First-principles data

mBJ run on monoclinic Zn₂SnMg₃O₆ (Cm) finished: computed Eg^dir = 2.094 eV
PW91 run on orthorhombic BiCdS₂Cl (Pnma) finished: computed Eg^dir = 1.997 eV
BLYP run on cubic strontium fluoride finished: computed Eg^dir = 6.709 eV
r2SCAN+rVV10 run on cubic perovskite LaScO3 (Pm-3m) finished: computed Eg^dir = 3.224 eV [measured: LaScO3 (Pnma): band gap = 6.0 eV (onset of optical conductivity)]
LAK run on trigonal Cd₂SrSb₂ (P3̄m1) finished: computed Eg^dir = 0.510 eV
revTPSS run on trigonal Sn₅SiC₆ (P31m) finished: computed Eg^dir = 1.344 eV
PBE0 run on rhombohedral TiLa₂PbO₆ (R3̄), P = 4.5 GPa finished: computed Eg^dir = 3.876 eV
vdW-DF-cx run on orthorhombic ZnHg₂S₂Se (Imm2) (remark: doubtful: the gap is so narrow that the bands may be crossed or inverted) finished: computed Eg^dir = 0.102 eV
PBEsol run on Cd3InAlO6 (R3m), at 10 GPa (remark: doubtful: the gap is so narrow that the bands may be crossed or inverted) finished: computed Eg^dir = 0.057 eV
HSE06@PBE run on GeSi2O6 (C2), +2.4% biaxial strain in the (001) plane finished: computed Eg^dir = 6.604 eV
r2SCAN run on trigonal ordered In₀.₅Al₀.₅Sb (P3m1), [112̄0] axis strained uniaxially by -1% finished: computed Eg^dir = 0.805 eV
HSE06 run on Sr3AsSb (Pm-3m), at 1 GPa finished: computed Eg^dir = 0.867 eV
HSE03 run on Y2ScAlN4 (P2/m), at 6 GPa finished: computed Eg^dir = 0.991 eV
HSE06 run on PbAs2O6 (P-31m), at 7.5 GPa finished: computed Eg^dir = 4.068 eV
PBEsol run on SnSSe, sheet, under an in-plane biaxial strain of +1% finished: computed Eg^dir = 0.980 eV
r2SCAN run on monoclinic SnGeSi₂O₈ (Pm) finished: computed Eg^dir = 3.112 eV
r2SCAN run on tetragonal La₂Ag₂Si₃O₁₀ (I4/mmm) finished: computed Eg^dir = 2.001 eV
HSEsol run on tetragonal ordered AlP₀.₆As₀.₄ (I4̄m2), under biaxial strain of -0.75% in the (110) plane finished: computed Eg^dir = 2.131 eV
vdW-DF-C09 run on ScAlBN3 (P3m1), on the lattice of GaAlBN3 finished: computed Eg^dir = 2.164 eV
SCAN run on ZrSiO4 (I41/amd) finished: computed Eg^dir = 5.455 eV
HSE06 run on trigonal CdPbSe₂ (P3m1) finished: computed Eg^dir = 2.305 eV
PBE+D3(BJ) run on HfSSe (P2/m), -1.5% biaxial strain in the (100) plane finished: computed Eg^dir = 0.410 eV
r2SCAN+rVV10 run on rhombohedral LaBiO₃ (R3c), P = 5 GPa finished: computed Eg^dir = 3.797 eV
HSE06 run on beta-Cu2HgI4 (I-42m), +2.4% uniaxial strain along [110] finished: computed Eg^dir = 1.732 eV [measured: Cu2HgI4 (I-42m): band gap = 1.96 eV (film, optical measurement)]